Calculated properties

| Compound | Symmetry | System | Functional | Remark | Atomic volume [Å^3/atom] | experiment |
|---|---|---|---|---|---|---|
| body-centered cubic Mo | - | - | MEAM (force field) | - | 15.6 | volume = 15.59 Å³/atom (diffraction) |
| monoclinic LiHg2TlSe2O2 | C2, no. 5 | - | MACE-MPA-0 (machine-learned potential) | - | 21.7 | - |
| hexagonal Cu3Sn | P63/mmc, no. 194 | +1% biaxial strain in the (0001) plane | HSE06 | - | 14.6 | unstrained Cu3Sn (Cmcm): volume = 14.29 Å³/atom (293 K, diffraction) |
| orthorhombic HfZrCo2Zn | Imm2, no. 44 | +0.75% uniaxial strain along [010] | OFR2 | - | 15.2 | - |
| tetragonal Mg3GeTe4 | I-42m, no. 121 | - | SevenNet-0 (machine-learned potential) | - | 35.3 | - |
| hexagonal LaPdTe | P-6m2, no. 187 | - | HSE12 | - | 25.3 | - |
| orthorhombic K2AuBr2Cl2 | Cmmm, no. 65 | -0.5% biaxial strain in the (001) plane | vdW-DF3-opt1 | - | 29.4 | - |
| monoclinic Ag2TiInO4 | C2/m, no. 12 | - | MACE-MPA-0 (machine-learned potential) | not the ground state | 14.0 | - |
| Ba2AuP | Fm-3m | - | PBEsol | - | 28.9 | - |
| trigonal InAlWO6 | P-31c, no. 163 | - | r2SCAN | - | 11.0 | - |
| rhombohedral BeZn4S3Te2 | R3m, no. 160 | -2% biaxial strain in the (10-10) plane | r2SCAN | - | 21.6 | - |
| monoclinic PtBr2ClI | C2/m, no. 12 | - | HSE06+D3(BJ) | - | 26.0 | - |
| zincblende BP | F-43m, no. 216 | -3.6% biaxial strain in the (111) plane | PET-MAD-S 1.6 (machine-learned potential) | - | 11.0 | unstrained BP (F-43m): volume = 11.77 Å³/atom (diffraction) |
| tetragonal Ir3Rh | P4/mmm, no. 123 | - | PBEsol | - | 13.9 | - |
| tetragonal NbSiC | P4/nmm, no. 129 | - | rSCAN | - | 12.0 | - |
| monoclinic W2SeSO8 | Cm, no. 8 | - | PBEsol | - | 13.1 | - |